FePTe3 in R-3, sheet, number of layers: 1 by LDA (remark: doubtful: it includes the strain energy of another functional's geometry) → formation energy from the elements 0.01 eV per atom
Mg2Sn5GeO8 in Pm by GGA-PBEsol → formation energy from the elements -1.61 eV per atom
Sb2NbVO10 in Pm by GGA-PBE → formation energy from the elements -1.54 eV per atom
In3GaSbP3 in R3m by r²SCAN → formation energy from the elements -0.30 eV per atom
SnAlNb6 in Pm-3 by GGA-PBEsol → formation energy from the elements -0.20 eV per atom
AgKBr2 in P-3m1 by r²SCAN → formation energy from the elements -1.27 eV per atom
Sr2LaTaAs4 in C2/m by PET-OMat-S (machine-learned potential) → formation energy from the elements -0.97 eV per atom
Cs2FI in R-3m by GGA-PBEsol → formation energy from the elements -2.35 eV per atom
Y2Sc5N7 in R-3m by LDA (remark: doubtful: it includes the strain energy of another functional's geometry) → formation energy from the elements -2.20 eV per atom
SnGeSi22 in P1 by RPBE → formation energy from the elements 0.03 eV per atom
seifertite (silicon dioxide) by GGA-PBE (remark: doubtful: it includes the strain energy of another functional's geometry) → formation energy from the elements -2.55 eV per atom; vs experimental value: SiO2 (P3121): formation enthalpy -910.9 kJ/mol (298 K, Kubaschewski thermochemical tables)
NiCoMg4 in C222 by GGA-PBEsol → formation energy from the elements -0.01 eV per atom
ZnCdMg2O4 in P3m1 by MACE-MPA-0+D3(BJ) (machine-learned potential) → formation energy from the elements -2.08 eV per atom
beta-Li3PO4 in Pmn21 by GGA-PBEsol → formation energy from the elements -2.49 eV per atom; vs experimental value: formation enthalpy -2096 kJ/mol (powder, 298.15 K, evaluated thermochemical data)
D022 niobium trialuminide by PET-MAD-S 1.6 (machine-learned potential) → formation energy from the elements -0.47 eV per atom
CsRb3H4 in Pm-3m by GGA-PBEsol → formation energy from the elements -0.18 eV per atom
TiVZrHf2N5 in Imm2 by PET-OMat-S (machine-learned potential) → formation energy from the elements -1.62 eV per atom
Sn3TiS4Se4 in R3m by PBE+rVV10L (remark: doubtful: it includes the strain energy of another functional's geometry) → formation energy from the elements -0.57 eV per atom
nickel(II) chromate in C2/m, sheet, number of layers: 1 by LDA → formation energy from the elements -1.50 eV per atom
β-trisilicon tetranitride by SevenNet-0+D3(BJ) (machine-learned potential) → formation energy from the elements -1.27 eV per atom; vs experimental value: formation enthalpy -828 kJ/mol (powder, 298.15 K, fluorine combustion calorimetry)
Sr2CdSi2O7 in P-421m by LAK → formation energy from the elements -2.99 eV per atom
Al2B2P3N in Pm by PBE+D3(BJ) (remark: doubtful: it includes the strain energy of another functional's geometry) → formation energy from the elements -0.38 eV per atom
MoWO6 in Pmc21, sheet, number of layers: 1 by LAK (remark: doubtful: it includes the strain energy of another functional's geometry) → formation energy from the elements -2.22 eV per atom
Si4GeSn3 in P2 by r²SCAN → formation energy from the elements 0.14 eV per atom